[r2SCAN meta-GGA] Ba2CdTeO6 (R-3): computed minimum direct band gap = 1.93 eV, computed band gap with SOC = 1.93 eV; vs measured: Ba2CdTeO6 (I4/m): band gap 3.3 eV (powder, diffuse reflectance)
[r2SCAN+U+rVV10] MnHgTl2Cl6 (C2/m): computed minimum direct band gap = 1.64 eV, computed band gap with SOC = 1.63 eV
[HSE06 hybrid DFT] PuRb2I6 (P-1): computed minimum direct band gap = 1.52 eV
[HSE06 hybrid DFT] LiGeBO4 (I-4): computed minimum direct band gap = 7.05 eV, computed band gap with SOC = 6.79 eV
[HSE06 hybrid DFT] Y2SiO4S (Pbcm): computed minimum direct band gap = 3.73 eV, computed band gap with SOC = 3.70 eV
[HSE06 hybrid DFT] EuRbO2 (R-3m): computed minimum direct band gap = 3.56 eV
[HSE06 hybrid DFT] SrCa3F8 (Pm-3m): computed minimum direct band gap = 9.23 eV, computed band gap with SOC = 9.23 eV
[HSE06 hybrid DFT] Ba3Ga(BO3)3 (R-3): computed minimum direct band gap = 6.03 eV, computed band gap with SOC = 5.88 eV
[HSE06 hybrid DFT] LiAgBr4 (C2/c): computed minimum direct band gap = 1.35 eV, computed band gap with SOC = 1.05 eV
[r2SCAN+rVV10] tin(IV) bromide (SnBr4) (P2_1/c): computed minimum direct band gap = 2.90 eV, computed band gap with SOC = 2.76 eV
[r2SCAN meta-GGA] K2TiF6 (P63mc): computed minimum direct band gap = 5.54 eV
[r2SCAN meta-GGA] IrTl2F6 (I4/mmm): computed minimum direct band gap = 0.63 eV